Computed values

| crystal | space group | case | expt. | theory | remark | result |
|---|---|---|---|---|---|---|
| trisodium orthoborate (Na₃BO₃) | P1̄, triclinic | - | - | PBEsol | - | density 2.55 g/cm³ |
| KInSn₂S₆ | Cm, monoclinic | - | KInSn2S6 (layered SnS2-derived, trigonal, R-3m): band gap 2.17 eV (powder, 300 K, UV-Vis diffuse reflectance) | G0W0 with spin-orbit coupling | - | computed band gap 3.08 eV |
| CsScCrF₆ | I4̄m2, tetragonal | - | - | r²SCAN+U | the magnetic order is undecided | net moment 0.00 μB per atom |
| Y₃Mg | Pm3̄m, cubic | - | - | r²SCAN | - | density 3.90 g/cm³; cohesive energy 3.48 eV/atom; states at Fermi level 1.32 per eV per atom |
| RuBrCl7 | C2 | - | - | r²SCAN+rVV10 | - | largest atomic moment 1.18 μB; magnetisation 0.00 T; lead of parallel spins over the best other order -1 meV per magnetic atom |
| Na2SbAsSe4 | Pc | - | - | r²SCAN | - | net moment 0.00 μB per atom |
| LiOsSi | Pnma, orthorhombic | - | - | r²SCAN | - | energy of formation -0.34 eV per atom |
| MgV₃O₆ | P1, triclinic | - | - | r²SCAN+U | - | largest atomic moment 1.48 μB; magnetisation 0.58 T; lead of parallel spins over the best other order 8.3 meV per magnetic atom |
| AgMn(PO₄)₂ | C2/m, monoclinic | - | - | r²SCAN+U | - | volume 11.5 Å³ per atom |
| NaFe(CN)3 | R3c | no spin | - | r²SCAN | - | computed band gap 2.38 eV |
| LaY2MnO | P4/mmm | - | - | r²SCAN | - | energy of formation -1.21 eV per atom |
| BaPo | Fm-3m | - | - | HSEsol | - | net moment 0.00 μB per atom |